PET-MAD-S 1.6 (machine-learned potential) predicts that CsSn4Bi3 (space group P4/mmm) (remark: doubtful: it relaxed to a cell whose proportions differ from the given one's by over 8%) has a volume of 38.7 Å³ per atom. HISS gives InNiVBr6 (space group P312) (remark: not the ground state) a volume of 27.0 Å³ per atom. DFT-r2SCAN gives CaBi2 (space group Cmcm) a volume of 31.2 Å³ per atom. Measurements on it find a volume of 30.82 Å³/atom (diffraction). DFT (LDA) predicts that yttrium(III) sulfide (Y2S3) (space group P-3m1) has a volume of 23.3 Å³ per atom. In the lab, Y2S3 (P21/m) shows a volume of 23.57 Å³/atom (293 K, diffraction). SCAN+rVV10 gives CsRbSn2O3 (space group R-3m) ((10-10) biaxial strain, ε = -1.6%) a volume of 23.7 Å³ per atom. PET-MAD-S 1.6 (machine-learned potential) predicts that MgHgPb2P4 (space group I-4) has a volume of 26.8 Å³ per atom. PET-OMat-S (machine-learned potential) predicts that pyrite-type zinc diselenide (space group Pa-3) has a volume of 21.6 Å³ per atom. DFT-PBEsol predicts that Sr2Al3Ge (space group P-6m2) has a volume of 26.1 Å³ per atom. optPBE-vdW gives In3Ga2As4Sb (space group R3m) (at 4.5 GPa) a volume of 26.7 Å³ per atom. DFT-PBEsol gives In4Al2N3P3 (space group C222) a volume of 18.1 Å³ per atom. DFT-PBEsol predicts that MgY2Ag (space group P4mm) has a volume of 24.6 Å³ per atom. SevenNet-0+D3(BJ) (machine-learned potential) predicts that MgGa2Se3Te (space group P1) (+1.5% uniaxial strain along [010]) has a volume of 26.1 Å³ per atom. DFT (LDA) gives CaIrRuGe2 (space group I-4m2) a volume of 17.4 Å³ per atom. DFT-r2SCAN predicts that NbRuCo2 (space group P4/mmm) has a volume of 12.7 Å³ per atom. DFT-r2SCAN gives Hf3TaRh4 (space group Cm) a volume of 17.2 Å³ per atom. DFT-r2SCAN gives strontium selenide (SrSe) (space group R3m) a volume of 31.2 Å³ per atom. When SrSe (Fm-3m) is measured, the volume is 30.23 Å³/atom (diffraction). BEEF-vdW predicts that Mo2InSn3 (space group Fmm2) has a volume of 21.6 Å³ per atom. DFT (LDA) predicts that zirconium triselenide (ZrSe3) (space group P21/m) has a volume of 22.6 Å³ per atom. Experiment gives it a volume of 23.89 Å³/atom (diffraction). DFT-PBEsol gives Hf3ON (space group R3m) a volume of 13.6 Å³ per atom. WC gives AgSn4 (space group Ccce) a volume of 25.6 Å³ per atom. DFT-PBEsol gives TiSi3C4 (space group P3m1) a volume of 10.9 Å³ per atom. DFT-r2SCAN gives Zn2Cd2SeS3 (space group P1) a volume of 22.4 Å³ per atom. r2SCAN+D3(BJ) gives O1-nickel dioxide (space group P-3m1) a volume of 9.8 Å³ per atom. DFT-PBEsol gives ThCr2Si2-type LaNi2As2 ((001) biaxial strain, ε = +0.75%) a volume of 16.8 Å³ per atom.